In experiments on Ba0.5Sr0.5TiO3 (alloy, Pm-3m), the optical gap is 3.05 eV (film, spin-coated at 5500 rpm on Si(100), annealed 850 C, reflectance Tauc plot). According to HSE, ordered Ba₀.₅Sr₀.₅TiO₃ in Amm2 has a computed electronic band gap of 3.41 eV. According to HSE, VWSe₄ in Cmmm has a magnetic moment per atom of 0.31 Bohr magnetons per atom. Experimentally, unstrained InSb (F-43m) has a volume of 33.98 Å³/atom (diffraction). At the GGA-PBE level, wurtzite indium monoantimonide (under biaxial strain of -0.5% in the (112̄0) plane) shows a mean atomic volume of 36.3 Å^3/atom. According to PBE0, Pb₃Si₃N₈ in P6̄ has a computed electronic band gap of 1.93 eV. According to GGA-PBEsol, ordered Mg₀.₂₅Zn₀.₇₅O in P3m1 (under biaxial strain of +2% in the (0001) plane) has a lowest Γ-point phonon frequency excluding acoustic modes (imaginary reported as negative) of 72.03 1/cm. At the GGA-PBEsol level, CuVI₂F in P2/m shows a N(E) within ~0.2 eV of EF of 0.612 states/eV per atom, a spin polarization ratio near the Fermi energy of 89.61 % and a largest atomic spin magnetic moment of 2.414 μ_B. At the GGA-PBEsol level, Pb4CdS4Se in Cm shows a mean atomic volume of 25.0 Å^3/atom. At the r²SCAN level, TiTa₃Si₈ in C222 (uniaxial [010] strain of -1.2%) shows a N(E) within ~0.4 eV of EF of 0.276 states/eV per atom, an energy difference ΔE with respect to the unstrained lattice of 2.049 meV per atom and a uniaxial stress (+ tensile, − compressive) of -4.033 GPa. According to revPBE, Ga₂NP in P3m1 has a computed electronic band gap of 0.00 eV. As measured, TaO (Fm-3m) has a volume of 10.81 Å³/atom (diffraction). According to r²SCAN+rVV10, tantalum(II) oxide (TaO) in Pm3̄m has a mean atomic volume of 12.3 Å^3/atom. At the SevenNet-l3i5 (machine-learned potential) level, Mg3In2O5F2 in I4/mmm shows an E_form of -1.93 eV per atom. At the r²SCAN level, Sn5Ge7 in C2 (+1.5% biaxial strain in the (010) plane) shows an energy difference ΔE with respect to the unstrained lattice of 2.743 meV per atom and a direction-averaged in-plane stress σip (positive for tension) of 1.285 GPa.